crystal & symmetry & case & method & remark & result & experiment \\
\hline
C$_{18}$H$_{12}$Cl$_{4}$ & #2 & - & r²SCAN+rVV10 & - & calculated minimum direct energy gap 1.437 eV & - \\
Cs1 Ga1 Te2 & #40 & - & HSEsol & - & calculated minimum direct energy gap 2.269 eV & - \\
stannite Cu2HgSiTe4 & I-42m & -2% uniaxial strain along [100] & r²SCAN50 & - & calculated minimum direct energy gap 2.988 eV & - \\
BS (boron monosulfide) & #42 & cell parameters taken from BSe & HSE06+D3 & - & calculated minimum direct energy gap 3.695 eV & - \\
MgZnSSe & Pm & -1.6% biaxial strain in the (001) plane & GW (G0W0@r²SCAN) & - & calculated minimum direct energy gap 3.609 eV & - \\
ordered In$_{0.5}$Al$_{0.5}$As & #156 & - & GW (G0W0@r²SCAN) & - & calculated minimum direct energy gap 1.510 eV & - \\
Ge1 Na2 S1 Se2 & #36 & - & GGA-PBEsol & - & calculated minimum direct energy gap 1.885 eV & - \\
ordered NaBr$_{0.5}$I$_{0.5}$ & - & 2D sheet, cell parameters taken from Ag$_{2}$BrI & MS2 & - & calculated minimum direct energy gap 4.002 eV & - \\
fcc Ar & Fm-3m & +1.6% biaxial strain in the (111) plane, other dimensions held & DSH & doubtful: the differences between the cells may be largely numerical noise or rounding & calculated minimum direct energy gap 14.76 eV & unstrained Ar (Fm-3m): band gap = 14.2 eV (exciton series limit in absorption and reflection) \\
Ag3 K1 Li1 Na1 P2 & #160 & - & SOGGA11-X & - & calculated minimum direct energy gap 2.668 eV; median energy of optical transitions 5.177 eV & - \\
AgLiCdSiS4 & I-4 & - & GAM & - & calculated minimum direct energy gap 2.207 eV & - \\
Co1 Cu1 Se4 Sn1 & #74 & +3% biaxial strain in (001), no Poisson relaxation & HSE06 hybrid DFT & - & calculated minimum direct energy gap 0.803 eV; strain energy 17.99 meV atom⁻¹; direction-averaged in-plane stress σ$_{ip}$ (positive for tension) 4.240 GPa & - \\
Ba1 C1 F1 & #12 & - & HSE06 hybrid DFT & - & calculated minimum direct energy gap 4.814 eV & - \\
Hf1 Pt4 Sb4 Zr2 & #121 & - & HSE06 hybrid DFT & - & calculated minimum direct energy gap 1.984 eV & - \\
CS$_{2}$ (carbon bisulfide) & #64 & - & HSE06+D3 & - & calculated minimum direct energy gap 4.252 eV & - \\
Ga4 Ge4 S1 Te3 & #6 & - & HSE06+D3(BJ) & - & calculated minimum direct energy gap 0.962 eV & - \\